Task: estimate the PET-OMat-S (machine-learned potential) result for HfSn5N8 [R-3m].
Answer: volume 14 Å³ per atom

Q: What does DFT (PBEsol) give for rhombohedral Ca1 O8 S2 Sr1 [R3̄, no. 148] (-0.8% [0001] uniaxial strain)?
A: The volume is 13 Å³ per atom.

Task: estimate the r2SCAN meta-GGA result for orthorhombic Be3 S1 Te3 Zn1 [Imm2, no. 44] (42% unlike-species pairs, Cm ordering).
Answer: volume 22 Å³ per atom

Q: What does MACE-MPA-0 (machine-learned potential) give for trigonal Ge1 Pb3 Sn4 [P3m1, no. 156]?
A: The volume is 36 Å³ per atom.

Q: What does PET-OMAD-S (machine-learned potential) give for famatinite-type Cu₃SbSe₄?
A: The volume is 22 Å³ per atom.
Experimentally, it has a volume of 22.59 Å³/atom (diffraction).

Q: What does r2SCAN+SOC give for cubic Mg1 Mo5 Se8 [F4̄3m, no. 216]?
A: The volume is 22 Å³ per atom.

Q: What does MACE-MPA-0+D3(BJ) (machine-learned potential) give for Na3Ba3As2Bi [P-62m]?
A: The volume is 31 Å³ per atom.

Q: What does r2SCAN meta-GGA give for rhombohedral Ga2 Mg1 O4 [R3m, no. 160]?
A: The volume is 10 Å³ per atom.

Q: What does MEAM (force field) give for cubic V [Im3̄m, no. 229] ((111) in-plane biaxial strain of -2%)?
A: The volume is 14 Å³ per atom.
Experiment gives unstrained V (Im-3m) a volume of 13.94 Å³/atom (diffraction).

Task: estimate the PET-MAD-S 1.6 (machine-learned potential) result for Pb2Zn3STe4 [R3m].
Answer: volume 33 Å³ per atom

Task: estimate the MACE-MPA-0+D3(BJ) (machine-learned potential) result for monoclinic C₈H₄Cl₂N₂ [C2/c, no. 15] (external pressure of 1 GPa) (remark: doubtful: it relaxed to a cell whose proportions differ from the given one's by over 8%).
Answer: volume 12 Å³ per atom
When C8H4Cl2N2 (C2/c) at ambient pressure is measured, the volume is 12.25 Å³/atom (120 K, diffraction).

Q: What does r2SCAN meta-GGA give for orthorhombic Ga1 Mn3 [Pmm2, no. 25]?
A: The volume is 15 Å³ per atom.

Task: estimate the DFT (PBEsol) result for tetragonal Nb2 Sb4 Si4 Ta1 V1 [I4mm, no. 107].
Answer: volume 17 Å³ per atom

Task: estimate the DFT (PBEsol) result for GaGeBi2 [Fm-3m].
Answer: volume 24 Å³ per atom

Q: What does DFT (PBEsol) give for MnAgGa2Te4 [I-42m]?
A: The volume is 30 Å³ per atom.

Task: estimate the PET-OMAD-S (machine-learned potential) result for Mg4La2PtZn [Amm2].
Answer: volume 23 Å³ per atom

Task: estimate the DFT (PBEsol) result for trigonal Cd1 Hg2 Mg1 Te4 [P3m1, no. 156].
Answer: volume 34 Å³ per atom

Q: What does HISS give for Nb7Sn [I4/mmm]?
A: The volume is 18 Å³ per atom.

Task: estimate the SevenNet-l3i5 (machine-learned potential) result for CrTaF6 [I4/mmm] (remark: doubtful: it relaxed to a cell whose proportions differ from the given one's by over 8%).
Answer: volume 19 Å³ per atom

Task: estimate the DFT (PBEsol) result for CaZn5Se6 [C2/m].
Answer: volume 20 Å³ per atom

Task: estimate the r2SCAN+D3(BJ) result for Sr3Ir7Cu2 [R-3m] (at 2.5 GPa).
Answer: volume 17 Å³ per atom

Q: What does r2SCAN+rVV10 give for 6R-TaSe2 [R3m] (-0.5% biaxial strain in the (0001) plane)?
A: The volume is 22 Å³ per atom.
Experiment gives unstrained TaSe2 (P63/mmc) a volume of 21.75 Å³/atom (diffraction).

Task: estimate the DFT (PBEsol) result for cubic Be1 Hg3 S4 [P4̄3m, no. 215].
Answer: volume 22 Å³ per atom

Q: What does optB86b-vdW give for hexagonal Al1 B2 [P6/mmm, no. 191] (+1% [112̄0] uniaxial strain)?
A: The volume is 9 Å³ per atom.